PBE+D3(BJ) run on HfSn3Se8 (space group P2/m) finished: a = 6.031 Å, lattice parameter b = 3.800 Å, cell length c = 13.27 Å, calculated density = 6.369 g/cm^3, mean distance to the closest neighbouring atom = 2.704 Å, lattice angle β of the conventional cell = 91.08 degrees
PBE+D2 run on Cu4Al (space group R-3m), (10-11) surface, 9.2 Å film (remark: doubtful) finished: electronic DOS g(E_F) = 0.365 states/eV per atom
HSE06@PBE run on InS (space group C2/m), nanosheet, 1 monolayer finished: theoretical energy gap = 2.8 eV; vs experiment: bulk InS (orthorhombic, Pnnm): band gap = 1.9 eV
PBE+D3(BJ) run on ordered Sn0.5Ge0.5Se2 (space group P2/m), nanosheet, 1 monolayer finished: electron affinity = 5.5 eV
PBEsol run on AgAl(11-20) surface (space group R-3m), film thickness 13.3 Å finished: theoretical energy gap = 0.0 eV
SevenNet-0 (machine-learned potential) run on InAlO3 (space group R3) finished: elastic stiffness constant C44 = 53.39 GPa, highest phonon frequency at q = 0 for the cell used in the calculation = 647.8 cm^-1
AM05 run on zinc-blende Si0.5Ge0.5(110) surface, 17.6 Å film with H-terminated surfaces finished: electron affinity = 3.4 eV
PBEsol run on Ti, (10-10)-oriented film, ~10 Å thick, outermost Ti replaced by Nb finished: density of states within about 0.2 eV of the Fermi energy = 1.694 states/eV per atom
PBEsol run on ScGaAl6N8 (space group C2/m), neutral N vacancy defect (next to 4 Al, 1 Ga and 1 Sc), supercell size: 48 atoms (remark: doubtful) finished: total magnetic moment per cell = 0.999 Bohr magnetons
PBE+D3 run on LiCuS(101) surface (space group P4_2/mmc), film thickness 6.4 Å (remark: doubtful: it includes the strain energy of another functional's geometry) finished: surface energy σ = 0.8 J/m²
r²SCAN run on LuBa2Cu3O6(101) surface (space group P4/mmm), film thickness 3.6 Å finished: WF = 3.9 eV
GFN1-xTB (tight binding) run on BC8 Si finished: mean atomic volume = 20 Å3/atom; vs experiment: volume = 18.26 Å³/atom (diffraction)